Calculated properties

When rhombohedral InAl3O6 in R-3 is calculated with GGA-PBEsol, the incompressibility is 171 GPa.
When cubic Pd2Si in Fm-3m is calculated with PET-OMat-S (machine-learned potential), the incompressibility is 157 GPa.
When orthorhombic Fe2PtNi5 in Pmm2 is calculated with PET-OMat-S (machine-learned potential), the incompressibility is 148 GPa.
When willemite-II Si3N4 is calculated with PET-OMAD-S (machine-learned potential), the incompressibility is 250 GPa. Experiment gives Si3N4 (P63/m) a bulk modulus of 270 GPa (equation of state).